formula; symmetry; experimental value; method; volume [Å3/atom]
Cu6RhF12; R-3; -; r²SCAN; 11.7
I1 La1 P1; C2/m, no. 12; -; r2SCAN+rVV10; 35.2
Ag2 Fe1 Y5; Pbam, no. 55; -; r²SCAN; 25.5
K2 O8 V2 Zr1; P-3, no. 147; -; r²SCAN; 17.9
Ba7Rh(BO3)6; R-3; -; r²SCAN; 14.7
C15 NaPt2; -; volume = 17.45 Å³/atom (diffraction); r²SCAN; 17.6
F6 In1 P1; R-3m, no. 166; -; r²SCAN; 15.0
As2 Rh5 Y2; P4/mmm, no. 123; -; r²SCAN; 17.1
C21H14BrFO2S; P-1, no. 2; -; r2SCAN+rVV10; 10.3
Br2 I2 Pa1; Cmmm, no. 65; -; r2SCAN+rVV10; 39.8
C13H14N2O6S; P-1, no. 2; -; r2SCAN+rVV10; 8.8
Al20 La1 V2; Fd-3m, no. 227; volume = 16.99 Å³/atom (diffraction); r²SCAN; 16.5
C1 In1 Nb3; Cmcm, no. 63; -; r²SCAN; 16.4
Fe1 Hf6 Se2; P-62m, no. 189; -; r²SCAN; 18.6
RbNaMnS3; P-1; -; r2SCAN+rVV10; 23.4
Al2 Cr1 Cu1; P4/mmm, no. 123; -; r²SCAN; 13.6
O14 S2 Te2 Yb2 Zn1; P-1, no. 2; -; r²SCAN; 14.3
F7 Ge1 Sc1; P21/m, no. 11; -; r²SCAN; 12.2
Cu2 La3 Si4 Zn2; Immm, no. 71; -; r²SCAN; 20.0
Cm5O4(SeO3)2Br3; C2/m, no. 12; -; r²SCAN; 18.0
ScTiPd6; P4/mmm; -; r²SCAN; 15.2
Ni2 Sc1 Y1; Fm-3m, no. 225; -; r²SCAN; 17.4
Co1 Pt5; Amm2, no. 38; -; r²SCAN; 14.9
Co1 Cu3 Pd6; P21/m, no. 11; -; r²SCAN; 13.7
Co2 Mn3; R-3m, no. 166; -; r²SCAN; 12.3
Ti5Pt3O; P63/mcm; -; r²SCAN; 14.4
Cl9 K3 Mn2 Na1; P-3m1, no. 164; -; r2SCAN+U+rVV10; 25.0
Sr4Ca3MnO8; R-3m; -; r2SCAN+U; 15.0
Hg1 Pd1 Pr1; P-62m, no. 189; -; r²SCAN; 23.2
RbPuGeSe4; P-1; -; r2SCAN+rVV10; 29.7
Hf1 O6 Pb2; P42/mnm, no. 136; -; r²SCAN; 13.6
Ca1 Pd6 Y5; Immm, no. 71; -; r²SCAN; 21.5